We ran GGA-PBEsol on ZnRuP$_{2}$ in R3m and found that its length of lattice vector a is 3.722 Å, its lattice parameter c is 18.42 Å, its crystallographic density D$_{x}$ is 5.149 g/cm³, its average nearest-neighbor distance ⟨d$_{NN}$⟩ is 2.260 Å, its shortest Zn–neighbor distance in the first coordination shell is 2.316 Å and its distance from zinc to the furthest atom in its first coordination sphere is 2.396 Å.

When Be$_{3}$ZnO$_{4}$ in I$\bar{4}$2m (+0.5% (001) biaxial strain) is calculated with GGA-PBEsol, the minimum optical phonon frequency ω$_{min}$ at the Γ point (imaginary modes negative) is 245.1 1/cm, the average high-frequency dielectric constant is 3.483, the long-wavelength index of refraction (isotropic average) is 1.866 and the optical birefringence (extraordinary minus ordinary) is -0.005.

We ran MACE-MPA-0 (machine-learned potential) on Co$_{4}$B$_{3}$ in C2/c and found that its Hill-averaged shear modulus G$_{H}$ is 105.0 GPa and its Hill Young's modulus E$_{H}$ is 274.2 GPa.

When InAl$_{3}$P$_{2}$As$_{2}$ in Pmm2 (cell parameters taken from GaAl$_{3}$P$_{2}$As$_{2}$) is calculated with HSE06@PBE, the calculated smallest direct gap is 1.994 eV.

We ran MACE-MPA-0+D3(BJ) (machine-learned potential) on Y$_{2}$In$_{2}$AlGaN$_{6}$ in Pm and found that its minimum optical phonon frequency ω$_{min}$ at the Γ point (imaginary modes negative) is 62.31 1/cm.

When MgSn5O6 in P4mm is calculated with rev-vdW-DF2, the CBM effective mass is 0.40 m0.

When K$_{2}$TaNbO$_{6}$ in P4/mmm is calculated with GGA-PBEsol, the calculated smallest direct gap is 1.864 eV.

We ran PET-OMat-S (machine-learned potential) on B20 CoSi in P213 and found that its minimum optical phonon frequency ω$_{min}$ at the Γ point (imaginary modes negative) is 179.9 1/cm.

When Co$_{5}$Ag$_{6}$Cu in P3m1 is calculated with BLYP, the DOS within ~0.4 eV of E$_{F}$ is 0.773 states/eV per atom, the spin polarisation near the Fermi level is -62.01 % and the max. atomic spin moment m$_{s}$ is 1.765 μ_B.

We ran SCAN on ZrTaW$_{2}$N$_{4}$ in R$\bar{3}$m and found that its calculated band gap is 0.00 eV.

When BaAl$_{2}$ZrO$_{6}$ in P4/mmm is calculated with r2SCAN meta-GGA, the atomic volume is 10.5 A^3/atom.

We ran DFT-LDA on ZrCd in P4/nmm and found that its DOS within ~0.2 eV of E$_{F}$ is 0.726 states/eV per atom and its mean Fermi velocity ⟨v$_{F}$⟩ is 4.030 10⁵ m/s.

We ran GGA-PBEsol on HfTiV2O8 in Pm (-3% biaxial strain in the (001) plane) and found that its DOS within ~0.4 eV of E$_{F}$ is 0.221 states/eV per atom, its spin polarisation near the Fermi level is 80.90 % and its max. atomic spin moment m$_{s}$ is 1.033 μ_B.

We ran GGA-PBE on Sc3YBN5 in No. 160 and found that its DOS within ~0.2 eV of E$_{F}$ is 0.015 states/eV per atom.

We ran r2SCAN meta-GGA on SrLa in Cmmm and found that its atomic volume is 44.9 A^3/atom.

We ran GGA-PBEsol on a sheet of PtS2 and found that its E$_{vac}$ − E$_{CBM}$ is 4.55 eV.

We ran r2SCAN meta-GGA on ZrTa$_{3}$Nb$_{4}$N$_{8}$ in P3m1 (at p = 3 GPa) and found that its atomic volume is 10.7 A^3/atom.

We ran EAM (force field) on AgCuAl2 in P-6m2 (remark: doubtful: it relaxed to a cell whose proportions differ from the given one's by over 8%) and found that its B$_{0}$ is 103 GPa.

When B2 PtMn is calculated with GGA-PBEsol (remark: not the ground state), the crystallographic density D$_{x}$ is 14.25 g/cm³, the average nearest-neighbor distance ⟨d$_{NN}$⟩ is 2.665 Å, the length of lattice vector a is 3.077 Å and the ⟨d⟩ from the Pt site to its 8 NNs is 2.665 Å.

When WMoO6 in P4/mmm (at 5 GPa) is calculated with PBE+U, the calculated band gap is 0.25 eV.

When ScNbO4 (P2/c) is measured, the optical gap is 4.8 eV (from a fit with excitons, not a Tauc plot, at room temperature, by diffuse reflectance, on a powder). When ScNbO$_{4}$ in Pmn2$_{1}$ is calculated with GGA-PBE, the calculated band gap is 2.59 eV.

When an ultrathin sheet of CuCl$_{2}$ (ε$_{biax}$ = +1% in plane) is calculated with GGA-PBE (remark: doubtful), the magnetic moment is 0.33 μB per atom.

When MgPtAgGa in F$\bar{4}$3m is calculated with GGA-PBE, the DOS within ~0.2 eV of E$_{F}$ is 0.326 states/eV per atom and the mean Fermi velocity ⟨v$_{F}$⟩ is 10.07 10⁵ m/s.

When C15 CaPd2 in Fd-3m is calculated with revTPSS, the DOS within ~0.2 eV of E$_{F}$ is 0.577 states/eV per atom.

In experiments on ScN (Fm-3m), the highest zone-centre phonon is 340.7 cm⁻¹ (film, spectroscopic ellipsometry). We ran GGA-PBE on ScN in P6$_{3}$mc (cell parameters taken from InN) (remark: without LO-TO splitting) and found that its highest Γ-point phonon frequency is 497 1/cm.

When SnZn4SSe4 in C2/m is calculated with GGA-PBEsol, the E$_{form}$ is -0.44 eV/atom.

When ScGa$_{2}$Al$_{3}$N$_{6}$ in Cm is calculated with PET-MAD-S 1.6 (machine-learned potential), the B$_{0}$ is 187 GPa.

We ran MS2 on Cd4TeSeS2 in Cm and found that its calculated band gap is 0.71 eV.

We ran MACE-MPA-0 (machine-learned potential) on HfOS in P2$_{1}$3 and found that its E$_{form}$ is -2.66 eV/atom.

As measured, unstrained SiC (3C, F-43m) has a band gap of 2.4 eV (300 K). We ran GW (G0W0@PBEsol) on 3C-SiC (ε_[110] = -0.75%, uniaxial) and found that its calculated band gap is 2.17 eV.

We ran GGA-PBE on GeSiN$_{2}$O in P2$_{1}$ (+0.75% (100) biaxial strain) and found that its strain energy E$_{s}$ is 1.037 meV atom⁻¹ and its mean in-plane stress (negative in compression) is 1.683 GPa.

When CaZnO$_{2}$ in C2/m is calculated with GGA-PBEsol (remark: without LO-TO splitting), the highest Γ-point phonon frequency is 512 1/cm.